At the PBEsol level, cotunnite HfO2 in Pnma, orthorhombic ((001) in-plane biaxial strain of +2.4%, no out-of-plane cell relaxation) (remark: without LO-TO splitting) shows a highest phonon wavenumber at q = 0 (without LO–TO splitting) of 661 1/cm. In experiments on unstrained HfO2 (P21/c), the highest zone-centre phonon is 773 cm⁻¹ (Raman scattering).

According to rVV10, CaGeBr4 in C2/m has a lowest zone-center optical phonon frequency (negative if imaginary) of 24.06 1/cm.

At the PBEsol level, tetragonal MgS in P42/mnm, tetragonal (remark: without LO-TO splitting) shows a highest phonon wavenumber at q = 0 (without LO–TO splitting) of 364 1/cm. As measured, MgS (Fm-3m) has a highest zone-centre phonon of 240 cm⁻¹ (infrared spectroscopy).

At the PBEsol level, orthorhombic AlAsO4 in Cmmm, orthorhombic shows a bulk modulus B of 221 GPa. Experimentally, AlAsO4 (low-quartz type, P3121) has a bulk modulus of 36 GPa (single crystal, single-crystal X-ray diffraction in diamond-anvil cell).

At the r2SCAN+SOC level, CuPtAl2 in Cmmm (on the lattice of IrPtAl2) shows an average DOS within approximately ±0.2 eV of the Fermi level of 0.261 states/eV per atom and an average Fermi velocity of 8.295 10⁵ m/s.

According to HSE06, delafossite LaCuO2 in R-3m has a lowest zone-center optical phonon frequency (negative if imaginary) of 115.8 1/cm.

At the HSE06 level, tetragonal ZrNaKCl6 in I-4, tetragonal shows a calculated E_gap of 4.9 eV.

At the r2SCAN level, monoclinic Al3WTi2 in P2/m, monoclinic shows a calculated E_gap of 0.0 eV.

At the r2SCAN level, monoclinic Sc2S3 in C2/m, monoclinic shows a cell volume per atom of 21 A^3/atom.

At the PBEsol level, tetragonal TaYGe in P4/nmm, tetragonal (fixed YZrGe cell) shows an average DOS within approximately ±0.2 eV of the Fermi level of 0.977 states/eV per atom, a Drude plasma energy ħω_p averaged over directions of 2.911 eV, an ab-plane unscreened plasma frequency of 3.201 eV, a Drude ħω_p (c-axis component) of 2.217 eV, a directionally averaged resistivity–mean free path product of 16.15 10⁻¹⁶ Ω m² and an in-plane ρ_0 × λ (⊥ c) of 13.31 10⁻¹⁶ Ω m².

According to AM05, tetragonal MoNb3Ti4N4 in I4mm, tetragonal (remark: doubtful: it includes the strain energy of another functional's geometry) has a mixing energy relative to TiMoN and TiNbN in the P4/nmm structure of 72.17 meV per atom.

According to SevenNet-0 (machine-learned potential), orthorhombic Al2InP3 in Imm2, orthorhombic (biaxial ε_∥ = +2.4%, (001) plane) has an elastic strain energy of 8.514 meV per atom and an avg. in-plane stress (+ = tension) of 2.517 GPa.